| Crystal | Symmetry | System | Functional | Atomic volume [A^3/atom] | experiment |
|---|---|---|---|---|---|
| ordered PbZr0.5Ti0.5O3 | P4mm, No. 99 | - | r²SCAN+rVV10 | 13.6 | - |
| Ta2ZnO5 | Cmcm, No. 63 | - | DFT (r2SCAN) | 12.6 | - |
| WSr3P4 | P-421c, No. 114 | - | DFT (r2SCAN) | 26.7 | - |
| double perovskite OsScCa2O6 | - | - | DFT (r2SCAN) | 11.9 | - |
| CoAg2Ge2Te5 | Cm, No. 8 | - | DFT (r2SCAN) | 26.4 | - |
| WSn2O7 | P1, No. 1 | - | r²SCAN+rVV10 | 11.9 | - |
| IrYLaO5 | C2/m, No. 12 | - | hybrid DFT (HSE06) | 14.2 | - |
| monoclinic HfO2 | P21/c | - | DFT (r2SCAN) | 11.5 | volume = 11.53 Å³/atom (diffraction) |
| Li2B3O4N | Cmc21, No. 36 | - | DFT (r2SCAN) | 6.7 | - |
| Fe6Lu3Ge2SiC3 | Cmcm, No. 63 | - | DFT (r2SCAN) | 13.4 | - |
| Cr6CN3 | R3 | - | DFT-PBEsol | 8.9 | - |
| LiCaP | P4/nmm | - | DFT (r2SCAN) | 19.2 | - |
| GeIrO4 | P21/c | - | hybrid DFT (HSE06) | 9.9 | - |
| NbHf2Co2N5 | C2/m, No. 12 | - | DFT (r2SCAN) | 10.7 | - |
| Ga2Mg5O8 | P-3m1, No. 164 | non-spin-polarized | DFT (r2SCAN) | 9.8 | - |
| V2TaZrSe6 | Pmc21, No. 26 | - | r²SCAN+rVV10 | 20.8 | - |
| AcPtBi | Pnma | - | DFT (r2SCAN) | 28.7 | - |
| SnNi3O5 | Pc, No. 7 | - | r²SCAN+U+rVV10 | 10.2 | - |
| ScTi3Mn8 | R3m | - | DFT (r2SCAN) | 14.7 | - |
| GdMnO3 | Pnma | - | r²SCAN+U | 11.7 | volume = 11.59 Å³/atom (diffraction) |
| mercury titanate | R3c, No. 161 | - | r²SCANh | 11.4 | - |
| Bi4Ni3Th3 | I-43d, No. 220 | - | DFT (r2SCAN) | 23.5 | - |
| sodium tetrahydridogallate | Cmcm, No. 63 | - | DFT (r2SCAN) | 13.0 | volume = 13.32 Å³/atom (diffraction) |
| Ga2MoO6 | P21/c | - | DFT (r2SCAN) | 11.2 | - |
| CoZr2N | Cmcm, No. 63 | - | DFT (r2SCAN) | 14.5 | - |
| zinc-blende beryllium monosulfide | - | - | r²SCAN+rVV10 | 14.3 | - |
| TlAgHg2Te4 | I-42m | - | r²SCAN+rVV10 | 34.6 | - |
| HfWO5 | P-1 | - | HSE06+D3 | 12.7 | - |
| silicon diphosphate | R-3, No. 148 | - | DFT (r2SCAN) | 11.6 | SiP2O7 (P21/c): volume = 11.01 Å³/atom (diffraction) |
| Be4Ba4Si19 | R3c, No. 161 | - | DFT (r2SCAN) | 20.0 | - |
| ordered Cs0.75Rb0.25Au | Pm-3m, No. 221 | - | DFT (r2SCAN) | 46.7 | - |
| Co3ZrGe3 | C2/m, No. 12 | - | DFT (r2SCAN) | 15.3 | - |